| Formula | Space group | Case | expt. | Theory | Remark | Result |
|---|---|---|---|---|---|---|
| Mo3TaTi | No. 42 | - | - | DFT-PBEsol | - | DOS within ~0.4 eV of E_F 0.867 states/eV per atom |
| zinc-blende CdTe | F-43m | - | band gap 1.56 eV (zincblende, 300 K) | DFT-HSE06 | - | calculated energy band gap 1.53 eV |
| TiNbHf2N2 | No. 38 | - | - | DFT-r2SCAN | - | volume per atom 14.1 A^3/atom |
| AlPt5Hf | No. 123 | - | - | WC | - | DOS within ~0.2 eV of E_F 0.340 states/eV per atom |
| Bi2Sn2Mg | No. 36 | - | - | DFT-r2SCAN | doubtful: it relaxed to a cell whose proportions differ from the given one's by over 8% | volume per atom 30.4 A^3/atom |
| PtPdGeSi | No. 26 | - | - | DFT-r2SCAN | - | electron-phonon coupling constant λ 0.372; 300 K electron mean free path 8.898 nm |
| MnGa2Se4 | I-4 | -3.6% biaxial strain in the (001) plane, other dimensions held | unstrained MnGa2Se4 (I-4): highest zone-centre phonon 255.3 cm⁻¹ (single crystal, 295 K, polarised Raman) | PET-OMat-S (machine-learned potential) | without LO-TO splitting | top zone-centre optical mode 252 cm^-1 |
| MgRb2GeTe4 | No. 121 | +0.8% biaxial strain in the (100) plane | - | B3LYP | - | calculated energy band gap 1.99 eV |
| Li3H3I2ClBr3 | No. 8 | -0.5% biaxial strain in the (001) plane | - | DFT-PBEsol | without LO-TO splitting | top zone-centre optical mode 2385 cm^-1 |
| Pb6S3SeTe2 | No. 12 | - | - | DFT-r2SCAN | - | formation enthalpy -0.61 eV/atom |
| PtSi2 | No. 58 | - | - | TM | - | DOS within ~0.2 eV of E_F 0.305 states/eV per atom |
| Be2F3I | Cm | - | - | rVV10 | - | calculated energy band gap 4.43 eV |
| Ti2SnS6 | No. 12 | - | - | rVV10 | - | calculated energy band gap 0.41 eV |
| TiZrGe | P4/nmm | - | - | PET-MAD-S 1.6 (machine-learned potential) | - | maximum phonon frequency at Γ (simulation cell) 270.1 cm^-1 |
| HgLiRbTe2 | No. 67 | - | - | PBEsol+D3(BJ) | doubtful: it includes the strain energy of another functional's geometry | formation enthalpy -0.63 eV/atom |
| Co2CdMgO4 | No. 160 | - | - | DFT-HSE06 | not the ground state; doubtful | calculated energy band gap 1.37 eV |
| Ga3ZrHf2 | No. 65 | - | - | rev-vdW-DF2 | - | DOS within ~0.2 eV of E_F 0.634 states/eV per atom |
| HfS3 | No. 11 | -1.5% uniaxial strain along [010] | - | r2SCAN+D3(BJ) | - | maximum distance from Hf to its first-shell neighbors 2.703 angstrom; average transverse strain 0.355 % |
| Rb2KInBr4 | P2/m | - | - | sX-LDA | - | calculated lowest direct band-gap energy E_dir 3.527 eV |
| CuMoCa2N2 | No. 47 | - | - | DFT-r2SCAN | doubtful: two programs disagree under PBEsol | magnetic moment per atom 0.40 μB/atom |
| Rb3K3Hg3TeSe2 | Imm2 | - | - | DFT-PBEsol | - | volume per atom 33.3 A^3/atom |
| Al2Y | No. 194 | - | - | BEEF-vdW | - | volume per atom 20.2 A^3/atom |
| BaLiAs | No. 187 | - | - | optB88-vdW | - | volume per atom 27.3 A^3/atom |
| PrNi2SiGe | Cmcm | - | - | DFT-PBEsol | not the ground state | formation enthalpy -0.77 eV/atom |
| In5PAs4 | No. 119 | +1.2% biaxial strain in the (001) plane | - | GFN1-xTB (tight binding) | - | minimum optical phonon frequency ω_min at the Γ point (imaginary modes negative) 15.14 cm^-1 |
| TaSi5Mo2Ru4 | No. 139 | - | - | DFT-r2SCAN | - | density 9.461 g/cm3; mean nearest-neighbour (NN) spacing 2.578 angstrom; lattice parameter a 4.215 angstrom; c lattice constant 18.13 angstrom; mean distance d_avg of the 8 nearest atoms from the Ta site 2.616 angstrom |
| Li2SiSSe2 | No. 36 | on the lattice of Li2GeSSe2 | - | rSCAN | - | calculated lowest direct band-gap energy E_dir 2.917 eV |
| GaZnCu | No. 189 | - | - | DFT-PBEsol | - | elastic modulus C33 127.2 GPa; elastic modulus C44 8.28 GPa; ν_H 0.390 |
| CoPtSi | No. 129 | - | - | HISS+SOC | - | calculated energy band gap 0.00 eV |
| MgMn3SeSTe2 | Pm | - | - | PBEsol+DMFT | not the ground state | largest local d moment surviving at long times in the paramagnet 4.818 Bohr magnetons; max. d-shell μ_inst 4.837 Bohr magnetons |
| TaGe | No. 225 | - | - | MACE-MPA-0 (machine-learned potential) | - | volume per atom 17.9 A^3/atom |
| TiO2 | No. 33 | -2% uniaxial strain along [010] | - | DFT-PBEsol | - | maximum distance from O to its first-shell neighbors 1.803 angstrom; average transverse strain 0.871 % |